Computed values

Formula  Symmetry  experiment  Functional  Cell volume per atom [Å³ per atom]
LiErNiSn  F-43m  -  DFT (r2SCAN)  16.9
NiAgCu2Al6  P3m1  -  EAM (force field)  16.6
LaLuCr2CSi2  Cmcm  -  r²SCAN+rVV10  16.7
NpAs2  P4/nmm  volume 20.95 Å³/atom (diffraction)  DFT (PBEsol)  20.1